{"compound": "SiGe", "space_group": "Cm, #8", "method": "DFT-PBEsol", "computed bandgap [eV]": 0.4, "observed": "Si0.5Ge0.5 (alloy, amorphous): optical gap 1.43 eV (film, hydrogenated a-Si,Ge:H, about 50 at.% Ge, magnetron sputtered, Tauc plot)"}
{"compound": "GaSe", "space_group": "C2/m, #12", "method": "rVV10", "computed bandgap [eV]": 0.6, "observed": "GaSe (P-6m2): band gap 1.99 eV (band-edge photoluminescence peak)"}
{"compound": "β-InSe", "space_group": "P6₃/mmc, #194", "system": "at 2 GPa", "method": "GW (G0W0@PBEsol)", "computed bandgap [eV]": 1.1, "observed": "InSe (P63/mmc) at ambient pressure: band gap 1.27 eV (300 K, optical absorption)"}
{"compound": "CaTiO₃", "space_group": "R3m, #160", "method": "GW (G0W0@PBE)", "computed bandgap [eV]": 4.1, "observed": "CaTiO3 (perovskite, Pnma): band gap 3.56 eV"}
{"compound": "ZrSiC₂", "space_group": "P6₃mc, #186", "method": "hybrid DFT (HSE06)", "computed bandgap [eV]": 1.5}
{"compound": "InS", "space_group": "C2/m", "method": "GW (G0W0@PBE)", "computed bandgap [eV]": 1.4, "observed": "InS (orthorhombic, Pnnm): band gap 1.9 eV"}
{"compound": "diamond (C)", "system": "at 1.5 GPa", "method": "GFN1-xTB (tight binding)", "computed bandgap [eV]": 6.1, "observed": "C (diamond, Fd-3m) at ambient pressure: band gap 5.33 eV"}
{"compound": "CdZn₇S₈", "space_group": "P3m1, #156", "system": "+1.8% shear strain between [0001] and [1-100]", "method": "HSE06@PBE", "computed bandgap [eV]": 2.6}
{"compound": "Na₄SiGeO₆", "space_group": "Cm, #8", "method": "PBEsol0", "computed bandgap [eV]": 5.6}
{"compound": "TiCoCuAl", "space_group": "P4mm, #99", "system": "+0.5% uniaxial strain along [100]", "method": "DFT-PBEsol", "computed bandgap [eV]": 0.0}
{"compound": "ZnS", "space_group": "P6₃mc, #186", "system": "on the lattice of ZnSe", "method": "HSE06@PBE", "computed bandgap [eV]": 2.4, "observed": "unstrained ZnS (phase not stated): band gap 3.6 eV (bulk)"}
{"compound": "HfSiO4", "space_group": "F-43m", "method": "SCAN", "computed bandgap [eV]": 5.3, "observed": "HfSiO4 (amorphous): band gap 6.0 eV"}